DFT results

PBEsol predicts that CoIr5Si3 (I-4m2) has an elastic constant C33 of 430.8 GPa, an elastic constant C44 of 42.64 GPa, a Poisson's ratio (Hill average) of 0.377, a longitudinal speed of sound in a polycrystal of 4.938 km/s, a transverse speed of sound in a polycrystal of 2.194 km/s and an elastic Debye temperature of 304.3 K. PBEsol predicts that MnRh (Pm-3m) has an elastic Debye temperature of 431.3 K. r2SCAN gives CdI3 (C2) (+1.6% biaxial strain in the (100) plane) a lattice constant a of 13.13 Å, a lattice constant b of 7.041 Å, a lattice constant c of 9.462 Å, a density of 4.367 g/cm³, a mean distance to the nearest neighbour of 2.838 Å and a shortest distance from I to its first shell of neighbours of 2.820 Å. rVV10 gives In4Te2SeS (R3m) an elastic constant C44 of 10.64 GPa and a Poisson's ratio (Hill average) of 0.292. PBEsol predicts that C3Ta2Zr (Immm) has a density of states within about 0.2 eV of the Fermi level of 0.289 states/eV per atom. LDA gives fcc Au a volume of 16.5 Å³ per atom. As measured, it has a volume of 16.96 Å³/atom (diffraction). r2SCAN predicts that FeMn (Pmma) has a density of states within about 0.2 eV of the Fermi level of 1.124 states/eV per atom and a mean Fermi velocity of 3.067 10⁵ m/s. HSE06 predicts that MgPbTe4Zn2 (Amm2) (on the lattice of MgCdZn2Te4) has a calculated smallest direct gap of 1.734 eV and a hole mass (harmonic mean over directions) of 0.374 m_e. AM05 gives HfO4Si (I41/amd) (remark: doubtful) a mean electron effective mass of 3.16 electron masses. mTASK predicts that Nb2PdS6 (C2/m) has a density of states within about 0.2 eV of the Fermi level of 0.084 states/eV per atom. LDA+U predicts that Cu2NiO2 (C2/c) (spins 90° spiral) has a largest spin moment on one atom of 1.517 μB and an energy relative to the parallel start of 2.771 meV per Ni atom. r2SCAN gives Mn3Rh (P-4m2) a formation energy of -0.31 eV per atom. HSE06+D3 predicts that CI4 (I-42m) has a calculated smallest direct gap of 2.167 eV. PBEsol+SOC gives F6IrK (R-3m) a largest spin moment on one atom of 0.598 μB and a largest orbital moment on one atom, in size of 0.205 μB. LDA (VWN) gives tetragonal As2BaNi2 (I4/mmm) a calculated band gap of 0.00 eV. In the lab, it shows a band gap of 0 eV (metallic, no gap). r2SCAN predicts that Al3CuRh4 (Pmmm) (at 1.5 GPa) has a density of states within about 0.2 eV of the Fermi level of 0.404 states/eV per atom.